Computed values

Calculations on PbGe3Se2Te2 in Cm with PET-OMat-S (machine-learned potential) yield a lowest zone-center optical phonon frequency (negative if imaginary) of 44.05 1/cm. With PET-MAD-S 1.6+D3(BJ) (machine-learned potential), we obtain for YBaO2Cl in No. 99 a C44 of 14.40 GPa, a νH of 0.309, a polycrystalline longitudinal sound velocity of 4.291 km/s, a polycrystalline transverse sound velocity of 2.257 km/s and a Debye temperature from elastic constants of 264.5 K. Calculations on Pd2K4S3O3 in No. 8 with GGA-PBEsol (remark: doubtful) yield an average electronic part of the relative permittivity of 8.764 and an orientationally averaged refractive index in the long-wavelength limit of 2.960. With r²SCAN, we obtain for ScZr3Y4P4 in No. 12 a V/N of 21 Å^3/atom. Calculations on hexagonal GaInO3 in No. 194 (strained +1.5% in shear between [0001] and [11-20]) with r²SCAN yield a computed band-gap energy of 2.2 eV. In the lab, unstrained GaInO3 (β-Ga2O3 type, C2/m) shows a band gap of 3.3 eV (approximate). Calculations on Zn4S2SeTe in No. 156 with PET-OMat-S+D3(BJ) (machine-learned potential) yield an E_f of -0.6 eV per atom. With HSE, we obtain for Mg2Pb2SSe3 in P3m1 a calculated density of 4.819 g/cm^3, an average nearest-neighbor distance of 2.634 Å, a length of lattice vector a of 4.292 Å, a unit-cell parameter c of 15.81 Å and a mean distance d_avg of the 4 nearest atoms from the Pb site of 2.924 Å. With r²SCAN, we obtain for SnPt2Sr2 in No. 71 a density of states within about 0.2 eV of the Fermi energy of 0.504 states/eV per atom, a direction-averaged ωp of 4.104 eV and a direction-averaged ρλ of 18.70 10⁻¹⁶ Ω m². With r²SCAN, we obtain for In2Ni3Se2 in No. 166 (ε_biax = -0.75% in the (11-20) plane) a density of states within about 0.2 eV of the Fermi energy of 0.502 states/eV per atom, a total energy per atom referenced to zero strain of 0.814 meV/atom and an average in-plane stress (tensile positive) of -1.033 GPa. Calculations on VTa2B4 in No. 71 with SCAN yield a density of states within about 0.2 eV of the Fermi energy of 0.337 states/eV per atom. Calculations on CuPtScMg in No. 216 with r²SCAN (remark: without LO-TO splitting) yield a maximum zone-center phonon frequency (no LO-TO splitting) of 286 1/cm. Calculations on LaMg3 in No. 225 with GGA-PBEsol (remark: doubtful: the k-mesh, or the interpolation on it, may be too coarse) yield a density of states within about 0.2 eV of the Fermi energy of 0.485 states/eV per atom and an average electron speed at the Fermi level of 5.821 10⁵ m/s. Calculations on In4GaAsSb4 in R3m (at 3 GPa) with HISS (remark: doubtful) yield a computed band-gap energy of 0.4 eV. Calculations on Ag2RhSc in No. 139 with r²SCAN yield a ρλ figure of merit for basal-plane transport of 20.38 10⁻¹⁶ Ω m² and a bulk resistivity × MFP, c direction of 10.82 10⁻¹⁶ Ω m². With PBEsol+DMFT, we obtain for Hf2Mn3Fe in R-3m a max. long-lived d moment (PM state) of 0.790 Bohr magnetons, a largest unscreened (instantaneous) d-shell local moment of 2.164 Bohr magnetons and a quasiparticle mass renormalisation of 1.809. With HSE12s, we obtain for Ag2Cu2Rh in No. 12 a V/N of 15 Å^3/atom. Calculations on AuKCl2 in No. 194 with AM05 yield a lowest zone-center optical phonon frequency (negative if imaginary) of 10.97 1/cm. With PET-MAD-S 1.6 (machine-learned potential), we obtain for LiMoTiZr in No. 216 a lowest zone-center optical phonon frequency (negative if imaginary) of 170.4 1/cm. With PET-OMat-S (machine-learned potential), we obtain for Co2Sn3Pb in Fmm2 (at 4 GPa) a lowest zone-center optical phonon frequency (negative if imaginary) of 95.43 1/cm. Calculations on MoZrSi6 in No. 123 with GGA-PBEsol yield a density of states within about 0.2 eV of the Fermi energy of 0.630 states/eV per atom, a DOS spin polarization near EF of -3.01 % and a largest single-site spin moment (m_max) of 0.210 Bohr magnetons. Calculations on Ni5Pt in No. 187 (ε_biax = +0.75% in the (0001) plane) with r²SCAN (remark: doubtful: the run may have ended in a false, metastable or unconverged electronic or spin state) yield a lowest zone-center optical phonon frequency (negative if imaginary) of -322.6 1/cm. Calculations on Ni2LaGe2 in No. 139 with GGA-PBEsol (remark: without LO-TO splitting) yield a maximum zone-center phonon frequency (no LO-TO splitting) of 244 1/cm. Calculations on TaKF6 in No. 166 with HSE yield a computed min. direct gap of 8.445 eV. Calculations on AlCuCl4 in No. 82 with r²SCAN yield a V/N of 25 Å^3/atom. Measurements on AlCuCl4 (Pna21) find a volume of 25.06 Å³/atom (293 K, diffraction). Calculations on TaMoRu3Co3 in P4mm with SevenNet-0 (machine-learned potential) yield a V/N of 13 Å^3/atom. Calculations on Ti2Mo2S5Te3 in P3m1 (+0.75% uniaxial strain along [1-100]) with r²SCAN+D3(BJ) (remark: doubtful: two programs disagree under rVV10) yield a unit-cell parameter c of 25.81 Å. Calculations on Ta2Si in No. 129 with HSE yield a computed band-gap energy of 0.0 eV. As measured, Ta2Si (I4/mcm) has a band gap of 0 eV (metallic, no gap). With r²SCAN, we obtain for CoYH6 in No. 166 an E_f of -0.4 eV per atom. With OFR2, we obtain for Rh2YB2 in No. 70 (fixed CaRh2B2 cell) a density of states within about 0.2 eV of the Fermi energy of 0.428 states/eV per atom. With r²SCAN, we obtain for stannite SnZnCu2S4 (+3% [100] uniaxial strain) (remark: without LO-TO splitting) a maximum zone-center phonon frequency (no LO-TO splitting) of 344 1/cm. Experimentally, unstrained SnZnCu2S4 (I-4) has a highest zone-centre phonon of 352 cm⁻¹ (single crystal, polarised Raman scattering). Calculations on Ni5SbTe2 in No. 139 with TM yield a density of states within about 0.2 eV of the Fermi energy of 0.685 states/eV per atom. Calculations on NiRhCaSi2 in No. 119 (+2.4% [110] uniaxial strain) with vdW-DF3-opt2 yield a V/N of 16 Å^3/atom.